DFT results

vdW-DF-C09 gives Au3AgIn (space group P3m1, No. 156) (remark: doubtful) a D(E) averaged from about 0.4 eV below to about 0.4 eV above EF of 0.375 states/eV per atom.
vdW-DF2 gives a neutral hafnium vacancy defect (next to 2 C and 4 N) in Hf3ZrCN3 (space group I4mm, No. 107) (simulation box of 32 atoms) a D(E) averaged from about 0.4 eV below to about 0.4 eV above EF of 0.225 states/eV per atom.
HSEsol predicts that a mercury substitutional on gallium in a sheet of gallium monoselenide (GaSe) (doped with 12.5% mercury, biaxially strained in-plane by -1%) (remark: doubtful: differences from other cells or methods may come from unequal k-meshes, smearings or other settings) has a calculated largest gap near EF of 2.521 eV, a cell spin magnetic moment of 0.111 μB and a largest atomic spin magnetic moment of 0.010 μB.
PET-OMat-S (machine-learned potential) predicts that a neutral N vacancy (site 5 of 8) in GeSi5N8 (space group Pm) (28-atom cell, from the pure elements) has an E_form of 5.0 eV.
DFT (PBE) predicts that the PtSeTe (11-20) surface (space group P3m1, No. 156) (7.8-Å-thick slab) has an E_vac − EF of 4.9 eV.
DFT (PBE) predicts that In17RuP12As6 (space group Cm, No. 8) (remark: doubtful) has a largest atomic spin magnetic moment of 0.100 μB.
SevenNet-l3i5 (machine-learned potential) predicts that the (010) surface of BaSrCuO3 (space group Imm2) (6.0 Å film) has a surface energy γ of 0.8 J/m².
LAK gives demicheleite-(I) (bismuth thioiodide) (remark: doubtful: it includes the strain energy of another functional's geometry) an enthalpy of formation of -0.6 eV atom⁻¹. Experimentally, it has a formation enthalpy of -120 kJ/mol (at 298 K, by electromotive force measurements).
RPBE+D3+SOC gives Sn2Te2SSe (space group Cm, No. 8) a calculated E_gap of 0.0 eV.
AM05 gives a gallium substitutional on tin (site 2 of 4) in ordered Sn0.3125Ge0.0625Si0.625 (space group P2, No. 3) (1/10 substitution) (remark: doubtful: it includes the strain energy of another functional's geometry) a substitutional energy of -0.1 eV.
DFT (PBEsol) predicts that a neutral zinc vacancy defect in PbZnO2 (space group P4/nmm, No. 129) (simulation box of 32 atoms) has an average outward displacement of the defect's nearest neighbors of 0.133 Å and a maximum host-atom displacement Δr_max of 0.223 Å.
HSE06+D4 predicts that the SrCaSbI (110) surface (space group P4/mmm, No. 123) (9.9-Å-thick slab) has a valence band maximum below the vacuum level of 3.8 eV.